Ag4 Cd2 Ge1 Se4 Si1 Te4 (space group C2); mBEEF (remark: doubtful: it includes the strain energy of another functional's geometry); formation energy: -0.31 eV per atom
Cu2 Hg1 Se1 Si1 Te3 (space group Cm); r2SCAN meta-GGA; formation energy: -0.19 eV per atom
CsGaCdCl6 (space group P312); SCAN (remark: doubtful: it includes the strain energy of another functional's geometry); formation energy: -1.57 eV per atom
Al2 Cu1 Ru1 (space group P4/mmm); BEEF-vdW; formation energy: -0.52 eV per atom
Fe1 Ga2 (space group P4/mmm); RPA@PBEsol (remark: not the ground state; doubtful: it includes the strain energy of another functional's geometry); formation energy: -0.18 eV per atom
Rh1 Si2 V5 (space group P-4m2); TM (remark: doubtful: it includes the strain energy of another functional's geometry); formation energy: -0.65 eV per atom
Ti2CrPt (space group Ama2); DFT (PBEsol) (remark: not the ground state); formation energy: -0.51 eV per atom
barium zinc oxide (space group P4/nmm); BEEF-vdW; formation energy: -2.09 eV per atom
Zr5Zn2Al (space group I4/mmm); HSE06 hybrid DFT; formation energy: -0.27 eV per atom
Au2 Cu1 Sn1 Te4 (space group I-42m); vdW-DF2 (remark: doubtful: it includes the strain energy of another functional's geometry); formation energy: 0.12 eV per atom
Ge1 Hf3 Si5 (space group C2); r2SCAN meta-GGA; formation energy: -0.45 eV per atom
Fe5PdNi6 (space group Cmmm); r2SCAN meta-GGA (remark: doubtful: it includes the strain energy of another functional's geometry); formation energy: -0.08 eV per atom
Cd3 S3 Te1 Zn1 (space group P3m1); r2SCAN meta-GGA; formation energy: -0.70 eV per atom
MgZnLa2In2 (space group Immm); r2SCAN+SOC; formation energy: -0.44 eV per atom
Cd1 Se1 Sn1 Te1 (space group Amm2); HSE06 hybrid DFT (remark: doubtful: it includes the strain energy of another functional's geometry); formation energy: -0.26 eV per atom
Mn1 V2 (space group I4/mmm); TPSS (remark: doubtful: it includes the strain energy of another functional's geometry); formation energy: -0.26 eV per atom
Al1 Ga1 K2 Se4 (space group C2), C2-ordered, unlike-pair fraction 33%; r2SCAN meta-GGA; formation energy: -1.21 eV per atom
C1 N1 Nb2 Ti2 (space group P3m1); OFR2; formation energy: -0.96 eV per atom
lanthanum iron oxide (space group P4mm); rev-vdW-DF2; formation energy: -2.57 eV per atom; vs experiment: LaFeO3 (Pnma): formation enthalpy -1374 kJ/mol, or -2.848 eV/atom (298 K)
V2CoGa (space group Immm); r2SCAN meta-GGA; formation energy: -0.20 eV per atom
Al1 In5 P4 Sb2 (space group P3m1); r2SCAN+SOC; formation energy: -0.30 eV per atom
Mo2 Te6 V1 (space group C2/m); r2SCAN+rVV10; formation energy: -0.30 eV per atom
silicon(IV) sulfide (space group Pa-3); mBEEF (remark: doubtful: it includes the strain energy of another functional's geometry); formation energy: -0.07 eV per atom; vs experiment: SiS2 (Ibam): formation enthalpy -0.8658 eV/atom (298 K)
Mg5CrNi2O8 (space group P4/mmm); OFR2 (remark: doubtful: it includes the strain energy of another functional's geometry); formation energy: -2.15 eV per atom
C2 Fe1 N3 Ti4 (space group R3m); PET-OMat-S (machine-learned potential); formation energy: -1.05 eV per atom
Au1 Cs1 Se2 Zn1 (space group Cmme); vdW-DF3-opt1 (remark: doubtful: it includes the strain energy of another functional's geometry); formation energy: -0.74 eV per atom
Sn3 Te10 V2 (space group C2/m); rVV10; formation energy: -0.14 eV per atom
C₂₆H₁₂Cl₄GaS₁₄ (space group P2₁/m); r2SCAN+rVV10 (remark: doubtful: it includes the strain energy of another functional's geometry); formation energy: -0.05 eV per atom
Au2 Cd1 S4 Si1 (space group Pmn2₁); DFT (PBEsol); formation energy: -0.34 eV per atom
MoGa (space group I41/amd); DFT (PBEsol); formation energy: 0.12 eV per atom
Ca1 Co1 Mg2 (space group Cmcm); DFT (PBEsol); formation energy: 0.09 eV per atom
Cl3 Co1 I1 Mg1 (space group P1); PET-OMat-S (machine-learned potential); formation energy: -1.18 eV per atom